sellaite (MgF₂), at the r²SCAN equilibrium geometry
functional: G0W0@PBE
calculated minimum direct band gap: 12.12 eV
observed: band gap = 12.2 eV

aragonite CaCO₃
functional: B3LYP
calculated minimum direct band gap: 6.50 eV

demicheleite-(I) (BiSI) in Pnma
functional: HSEsol
calculated minimum direct band gap: 2.47 eV
observed: smallest direct gap = 1.63 eV (room-temperature photoluminescence peak)

tetragonal perovskite PbTiO₃
functional: revTPSS
calculated minimum direct band gap: 2.03 eV